stishovite (SiO2) (P42/mnm), (001) surface, 9.4 Å film
functional: PBEsol
theoretical band gap E_g: 2.45 eV
experimental value: bulk SiO2 (P42/mnm): optical gap = 8.75 eV (single crystal, 290 K, optical absorption threshold)

monoclinic PtPdSe2S2 (#14)
functional: PBEsol
remark: doubtful: the gap is so narrow that the bands may be inverted
conduction-band effective mass: 0.62 m₀

tetragonal In5As4Sb (#119), (100) surface plane, 6.6 Å thick
functional: PBEsol
ionization potential: 4.71 eV

orthorhombic TaWN2 (#25), Sb-for-Ta substitution (Sb_Ta), sublattice concentration 1/8
functional: PBEsol
cell parameter a: 2.888 Å
unit cell dimension b: 2.907 Å
cell length c: 5.035 Å
mean dopant–neighbour distance over the 6 closest atoms: 2.383 Å
change in average atomic volume: 2.348 %

trigonal PtS2 (#164), two-dimensional crystal, 1 layer thick
functional: LDA
electron affinity χ: 4.83 eV

orthorhombic Rb2PdTe2 (#71), (100) surface plane, 5.9 Å thick
functional: LDA
average nearest-neighbor distance ⟨d_NN⟩: 2.923 Å
vertical distance between the film's topmost and bottommost nuclei: 4.411 Å
smallest interatomic separation: 2.532 Å

orthorhombic InBAl2Sb2P2 (#25)
functional: PBEsol
cell parameter a: 3.942 Å
unit cell dimension b: 8.093 Å
cell length c: 5.725 Å
crystal density: 4.410 g/cm³
average nearest-neighbor distance ⟨d_NN⟩: 2.332 Å
⟨d_NN⟩ for Sb: 2.262 Å

trigonal ScIn2Al3N6 (#156)
functional: PBE0
theoretical band gap E_g: 2.44 eV

orthorhombic HfTiZr2Nb2N6 (#38)
functional: PBEsol
average volume per atom: 10.9 Å³ per atom

trigonal GeSe2 (#164), Cr-for-Ge substitution (Cr_Ge), sublattice concentration 1/9
functional: r²SCAN+rVV10
net spin magnetisation per cell: 2.796 Bohr magnetons
maximum local spin moment: 2.866 Bohr magnetons

chalcopyrite AgGaS2, (110) surface plane, 4.1 Å thick
functional: LDA
theoretical E_g^dir: 2.620 eV
experimental value: bulk AgGaS2 (I-42d): band gap = 2.62 eV (298 K)

rhombohedral HfNi3 (#166)
functional: PBEsol
density of states within about 0.4 eV of the Fermi energy: 0.263 states/eV per atom

orthorhombic TiTaW2 (#35)
functional: EAM (force field)
bulk modulus B: 204 GPa

zinc-blende BP (#216), (110) surface plane, 9.6 Å thick
functional: HSE06
theoretical E_g^dir: 2.378 eV
experimental value: BP (F-43m): smallest direct gap = 4.25 eV (film, photo- and electroreflectance)

LiAlH4 (P-43m), (110) surface, 8.5 Å film
functional: AM05
electron affinity χ: 2.80 eV

pyrite-type NiS2, (001) surface plane, 5.5 Å thick
functional: PBEsol
electron work function: 5.10 eV

triclinic LiAg3C2O6 (#1)
functional: PBEsol
crystal density: 5.233 g/cm³
average nearest-neighbor distance ⟨d_NN⟩: 1.564 Å
cell parameter a: 3.149 Å
unit cell dimension b: 4.881 Å
cell length c: 9.398 Å
mean interatomic distance between silver and its 3 nearest neighbouring atoms: 2.254 Å

orthorhombic MgZnHgTe3 (#44), (100) surface plane, 8.9 Å thick
functional: PBEsol
ionization potential: 5.25 eV

rhombohedral Sc2O3 (#167)
functional: rigid-ion Morse (force field)
bulk modulus B: 208 GPa
experimental value: Sc2O3 (Ia-3): bulk modulus = 154 GPa

TaNb2P3 (Cc), (010) surface, 14.1 Å film
functional: PBEsol
average nearest-neighbor distance ⟨d_NN⟩: 2.475 Å
vertical distance between the film's topmost and bottommost nuclei: 13.11 Å
smallest interatomic separation: 2.360 Å

Sn2Pt2Se7S, sheet
functional: PBEsol
average nearest-neighbor distance ⟨d_NN⟩: 2.502 Å
thickness between the outermost atoms: 3.027 Å
cell parameter a: 7.463 Å
unit cell dimension b: 12.89 Å
mean interatomic distance between sulfur and its 3 nearest neighbouring atoms: 2.461 Å
mean interatomic distance between selenium and its 3 nearest neighbouring atoms: 2.604 Å

MgCdZn4O6 (P3m1), neutral Zn vacancy (site 3 of 4), 36-atom cell, from the pure elements
functional: PBEsol+D3
remark: doubtful: it includes the strain energy of another functional's geometry
formation energy: 6.22 eV

ZrSnTe (P4/nmm), neutral Sn vacancy, 24-atom cell, from the pure elements
functional: PET-MAD-S 1.6 (machine-learned potential)
formation energy: 0.97 eV

h-MgO (#194), neutral Mg self-interstitial (Mg_i), O-rich limit, 32-atom supercell
functional: PBE
formation energy: 11.42 eV

cubic diamond (C), substitutional P atom (P_C), sublattice concentration 1/54
functional: PBE
cell parameter a: 3.602 Å
mean dopant–neighbour distance over the 4 closest atoms: 1.707 Å
change in average atomic volume: 2.881 %

MgCu4Sn (F-43m), neutral Sn vacancy, 24-atom cell
functional: r2SCAN
mean outward relaxation of the nearest neighbours around the defect: -0.050 Å
largest atomic shift in the host crystal: 0.291 Å

orthorhombic Cs2SnCl3I3 (#42)
functional: r2SCAN
remark: doubtful: it includes the strain energy of another functional's geometry
formation energy per atom: -1.48 eV atom⁻¹

Zn2SiO4-II, Cu-for-Zn substitution (Cu_Zn), sublattice concentration 1/8
functional: PET-OMat-S (machine-learned potential)
ΔE_sub: 2.51 eV

Sn3S4Se2 (Cm), sheet, 2 layers
functional: HSE06@PBE
theoretical band gap E_g: 1.58 eV

monoclinic Zr4AsP7 (#6)
functional: PBE
remark: doubtful: it includes the strain energy of another functional's geometry
formation energy per atom: -0.99 eV atom⁻¹

Pd4Se5S3 (R3)
functional: SevenNet-0 (machine-learned potential)
bulk modulus B: 78 GPa

monoclinic Ge2STe (#6), neutral missing Te atom (V_Te), vs. pure elements, 32 atoms/cell
functional: PBEsol
formation energy: 1.50 eV